Calculated properties

Crystal	Symmetry	Method	Mean atomic volume [Å3/atom]	expt.
PdAg₂O₂	Immm, no. 71	vdW-DF3-opt2	13.6	volume = 13.56 Å³/atom (diffraction)
Na2CdGe2Se6	Cc	SCAN	27.6	volume = 27.11 Å³/atom (296 K, diffraction)
orthorhombic CaSiN₂	-	optB86b-vdW	12.1	volume = 12.11 Å³/atom (150 K, diffraction)
Ga₃Ce₃Ge₂O₁₀S₃	P6̄2c, no. 190	r2SCAN	15.7	-
A15 IrCr₃	-	revPBE	13.0	volume = 12.85 Å³/atom (diffraction)
InBr₃	C2/m, no. 12	r2SCAN	33.1	volume = 30.33 Å³/atom (diffraction)
laurite (RuS₂)	-	PBEsol	14.5	volume = 14.72 Å³/atom (diffraction)
A15 SnV₃	-	PBE	15.3	volume = 15.23 Å³/atom (diffraction)